crystal & space group & system & theory & remark & result & lab value \\
\hline
NaCl-type strontium monoxide & - & - & rVV10 & - & volume per atom 17.5 A^3/atom & volume 17.01 Å³/atom (diffraction) \\
trigonal HgCd$_3$S$_2$Te$_2$ & P3m1 & - & DFT-PBEsol & without LO-TO splitting & ω$_{max}$(Γ) 273 cm⁻¹ & - \\
tetragonal intermetallic Sc$_6$CuAuIn$_4$ & I4/mmm & +3% biaxial strain in the (001) plane, other dimensions held & DFT-PBEsol & - & DOS within ~0.4 eV of E$_F$ 0.850 states/eV per atom; energy relative to the unstrained structure 18.39 meV/atom; average in-plane stress (tensile positive) 4.455 GPa & - \\
orthorhombic zinc cadmium indium sulfide Zn$_3$Cd$_2$In$_2$S$_8$ & F222 & -1.2% biaxial strain in the (001) plane & PET-OMat-S+D3(BJ) (machine-learned potential) & - & energy relative to the unstrained structure 1.394 meV/atom; average in-plane stress (tensile positive) -0.823 GPa & - \\
Rb2Mg2H4ClF & I4/mmm & - & vdW-DF2 & - & harmonic average of the effective mass of holes over crystal directions 0.802 mₑ; G$_H$ 23.22 GPa; E$_{VRH}$ 58.03 GPa; frequency of the highest optical mode at Γ in the computed cell 1005 cm⁻¹; Poisson's ratio (Hill) 0.250; longitudinal wave velocity of the polycrystalline aggregate 5.032 km/s & - \\
SrAuIn2Ge & I4mm & - & rVV10 & - & DOS within ~0.2 eV of E$_F$ 0.288 states/eV per atom & - \\
cubic RaSrMgMoO$_6$ & F$\bar{4}$3m & - & hybrid DFT (HSE06) & - & theoretical bandgap 3.56 eV & - \\
hexagonal scandium oxide Sc$_2$O & P6$_3$mc & - & hybrid DFT (HSE06) & - & DOS within ~0.2 eV of E$_F$ 0.657 states/eV per atom & - \\